First-principles data

BaPbHf2O6 (barium lead hafnium oxide) (space group P4/mmm)
functional: PBEsol
incompressibility: 177 GPa

TaNb5N6 (tantalum niobium nitride) (space group P-6)
functional: PBEsol
heat of formation: -1.4 eV/atom

Ti2Cl3I3 (space group Amm2)
functional: PBE+D3(BJ)
largest Ti–ligand distance in the first coordination shell: 3.047 Å

HfTi2NbN4 (hafnium titanium niobium nitride) (space group P2/m)
functional: PBE
V/N: 10 Å³ per atom

Hf3ZrSe8 (space group I-42m)
functional: PBEsol
V/N: 23 Å³ per atom

WMoS2Te2 (space group P-6m2)
functional: rVV10
stiffness matrix element C44: 15.27 GPa

PbZrS3 (lead zirconium sulfide) (space group Pnma), (010) in-plane biaxial strain of -3.6%
functional: PET-OMAD-S (machine-learned potential)
V/N: 22 Å³ per atom
measured: unstrained PbZrS3 (Pnma): volume 23.63 Å³/atom (diffraction)

CaMnTe2 (calcium manganese telluride) (space group C2/m), uniaxial [010] strain of -1.5%
functional: PBE
max. atomic spin moment ms: 4.251 Bohr magnetons
E_strain: 1.248 meV/atom
stress along the uniaxial loading direction (positive for tension): -0.915 GPa